Computed values

Q: What does PBE give for Cu₂In₅ (space group I4/mmm, No. 139) (at 4 GPa)?
A: The electronic DOS in a window of about ±0.2 eV centered on the Fermi energy is 0.411 states/eV per atom.

Q: What does PW91 give for a sheet of Sb2STe2?
A: The ionization potential is 5.27 eV.

Experimentally, unstrained NiS (hexagonal NiAs-type, low-temperature phase, P63/mmc) has a band gap of 0.15 eV (single crystal, optical reflectivity).
Task: estimate the BLYP result for α-nickel(II) sulfide (sheared by +3.6% between the [112̄0] and [11̄00] axes).
Answer: computed energy band gap 0.00 eV

Task: estimate the PBEsol result for scandium tantalate (space group C2/c, No. 15) (cell parameters taken from YTaO₄) (remark: without LO-TO splitting).
Answer: highest optical phonon frequency at Γ 739 1/cm

Task: estimate the PBEsol result for KLaNBr (space group R3m, No. 160) (+1.6% biaxial strain in (112̄0), no Poisson relaxation).
Answer: mean biaxial stress (tension positive) 1.524 GPa

Experiment gives unstrained ZnS (4-layer polytype, P63mc) a volume of 19.81 Å³/atom (diffraction).
Q: What does PBEsol give for 4H-zinc sulphide (under biaxial strain of -0.75% in the (0001) plane)?
A: The cell volume per atom is 19.0 Å^3/atom.

Task: estimate the PBE result for an ultrathin sheet of gallium selenide.
Answer: computed energy band gap 2.15 eV

Q: What does PBE give for a sheet of GeGa2Te4?
A: The lowest ω_opt(Γ) (< 0 if imaginary) is -51.84 1/cm.

Q: What does PBEsol give for ordered Sn₁.₅Ge₀.₅SiN₄ (space group Pm, No. 6) (under biaxial strain of +1.5% in the (010) plane)?
A: The cell volume per atom is 14.0 Å^3/atom.

Task: estimate the PET-OMat-S (machine-learned potential) result for ordered WGe₀.₅Si₁.₅ (space group Amm2, No. 38) (under biaxial strain of +0.8% in the (001) plane).
Answer: energy relative to the unstrained structure 2.327 meV per atom and mean biaxial stress (tension positive) 3.288 GPa

As measured, RhMg (Pm-3m) has a volume of 14.88 Å³/atom (diffraction).
Task: estimate the RPBE result for CsCl-type RhMg.
Answer: cell volume per atom 15.7 Å^3/atom

Task: estimate the PBE result for Pb₂SbTaO₆ (space group Amm2, No. 38).
Answer: CBM effective mass 0.61 m0

Task: estimate the PBE result for MgMnTe2 (space group R3m) (remark: not the ground state).
Answer: directional harmonic mean hole mass ⟨1/m_h*⟩⁻¹ 0.282 m0 and largest on-site spin moment 4.311 μB

Experimentally, WSe2 (P63/mmc) has a bulk modulus of 72 GPa.
Task: estimate the optB88-vdW result for 2H-tungsten diselenide.
Answer: bulk modulus B 53 GPa

Q: What does PBE+D3(BJ) give for BiSbSe₃ (space group R3m, No. 160)?
A: The stiffness matrix element C44 is 29.90 GPa.

Q: What does PBEsol give for BaSrTi2O6 (space group P4/mmm) (+1% uniaxial strain along [001])?
A: The length of lattice vector a is 3.927 Å, the cell parameter along the c axis is 7.947 Å, the density ρ is 5.645 g/cm^3, the mean nearest-neighbour (NN) spacing is 2.124 Å, the shortest Sr nearest-neighbour distance is 2.746 Å and the longest Sr–X distance (X = first-shell neighbor) is 2.777 Å.